Simulation summary

Zn7S4Se3 (R3m), ε_biax = -2.4% in the (0001) plane by DFT-PBEsol → strain energy per atom 11.66 meV atom⁻¹, mean in-plane stress (negative in compression) -3.712 GPa
2H-GaAgO2 by HSE06@PBE → calculated minimum direct energy gap 3.185 eV; vs expt.: GaAgO2 (β, cristobalite structure, Pna21): band gap = 2.18 eV
antiperovskite TlTi3N by DFT-PBEsol → calculated energy band gap 0.00 eV
PtZrS2Se2 (P3m1) by PBE+D3(BJ) → formation enthalpy -1.00 eV atom⁻¹
CdMg2Ge3O6 (Cm) by DFT-r2SCAN → mean distance between the germanium site and the 4 closest atoms 2.153 Å
PtCoB2 (platinum cobalt boride) (Pmn2_1) by rSCAN → DOS near EF (about ±0.2 eV) 0.381 states/eV per atom
HfTiO4 (Pmmm), +4.5% shear strain between [100] and [001] by DFT-PBE → calculated energy band gap 1.87 eV; vs expt.: HfTiO4 (orthorhombic, Pbcn): optical gap = 3.42 eV (film, annealed, indirect allowed transition, XPS Hf:Ti 0.38:0.62, optical absorption)
rutile WO2 by DFT (LDA) → cell volume per atom 10.7 Å3/atom; vs expt.: WO2 (P21/c): volume = 11.09 Å³/atom (diffraction)
InAl2As3 (indium aluminum arsenide) (P3m1) by PET-OMat-S (machine-learned potential) → G_VRH 33.43 GPa, aggregate Young's modulus Y (VRH) 84.45 GPa, elastic stiffness coefficient c11 108.8 GPa, elastic stiffness coefficient c12 36.91 GPa, elastic stiffness coefficient c13 30.56 GPa, elastic stiffness coefficient c33 121.2 GPa
Cu2MgHfSe4 (copper magnesium hafnium selenide) (P-3m1) by MACE-MPA-0 (machine-learned potential) → cell volume per atom 24.6 Å3/atom
t-HfO2, ε_biax = -2.4% in the (001) plane by AM05 → calculated energy band gap 4.59 eV; vs expt.: unstrained HfO2 (monoclinic, P21/c): band gap = 5.7 eV
Be2Mg2TeSe3 (R3m) by DFT-PBE → formation enthalpy -0.71 eV atom⁻¹
SnGe4Te5 (Cm) by GLLB-SC → hole effective mass (harmonic mean over directions) 0.194 m0
Mn-Ni-Al compound MnNi6Al (P4/mmm) by MACE-MPA-0 (machine-learned potential) → formation enthalpy -0.28 eV atom⁻¹
BaLi2SnSe4 (barium lithium tin selenide) (I-42m) by DFT-r2SCAN (remark: doubtful: it includes the strain energy of another functional's geometry) → formation enthalpy -1.36 eV atom⁻¹
Cu2InScO4 (P2/m) by DFT-PBEsol → electron effective mass m* 0.68 m0
Sn2BiTaO6 (tin bismuth tantalum oxide) (Amm2) by MACE-MPA-0 (machine-learned potential) (remark: without LO-TO splitting) → maximum zone-center phonon frequency (no LO-TO splitting) 752 1/cm
AuGaSSe, sheet by rSCAN → DOS near EF (about ±0.2 eV) 0.572 states/eV per atom
Pb2SnZr3O9 (lead tin zirconium oxide) (P-3m1) by SevenNet-0 (machine-learned potential) → formation enthalpy -2.38 eV atom⁻¹
hcp La, ε_biax = +1.6% in the (0001) plane by PET-OMat-S (machine-learned potential) → strain energy per atom 2.002 meV atom⁻¹, mean in-plane stress (negative in compression) 0.505 GPa
BiSbSe3, ultrathin sheet, under an in-plane biaxial strain of +0.75% by DFT-PBEsol (remark: without LO-TO splitting) → maximum zone-center phonon frequency (no LO-TO splitting) 197 1/cm
NbP (niobium phosphide) (P6_3/mmc) by revPBE → cell volume per atom 16.2 Å3/atom
Ge3Si5 (Cmm2), +0.8% uniaxial strain along [010] by DFT-r2SCAN → lowest optical phonon frequency at Γ (imaginary shown as negative) 99.39 1/cm
layered perovskite MoSr2O4 by LAK → DOS near EF (about ±0.2 eV) 0.328 states/eV per atom
WTaS3Se (P3m1) by vdW-DF (remark: doubtful: it includes the strain energy of another functional's geometry) → formation enthalpy -0.99 eV atom⁻¹
MgZnO2 (magnesium zinc oxide) (P3m1), +3% uniaxial deformation along [11-20], cell otherwise fixed by MACE-MPA-0 (machine-learned potential) → strain energy per atom 6.249 meV atom⁻¹, σ_uniaxial (tensile > 0) 5.235 GPa
Sc2Ru3Cu3C2 (scandium ruthenium copper carbide) (P-4m2) by PET-OMat-S (machine-learned potential) (remark: without LO-TO splitting) → maximum zone-center phonon frequency (no LO-TO splitting) 653 1/cm
AgScO2 (I41/amd) by vdW-DF (remark: without LO-TO splitting) → maximum zone-center phonon frequency (no LO-TO splitting) 440 1/cm
Ag-Cu-Ni-Sn compound Ag2Cu3NiSn2 (Pm) by DFT-PBEsol → cell volume per atom 15.1 Å3/atom
Ru-Rh compound Ru3Rh (P-6m2) by PET-MAD-S 1.6 (machine-learned potential) → elastic stiffness coefficient c44 117.8 GPa, Hill-averaged Poisson ratio 0.278, polycrystalline longitudinal sound velocity 6.030 km s⁻¹, transverse elastic wave velocity in the polycrystal 3.343 km s⁻¹, Debye temperature derived from elastic moduli 464.9 K
V5GeSi2 (I4/mcm) by DFT-PBE → magnetization M 0.00 μB/atom
Al3PAsSb (Imm2) by DFT (LDA) → bulk modulus 72 GPa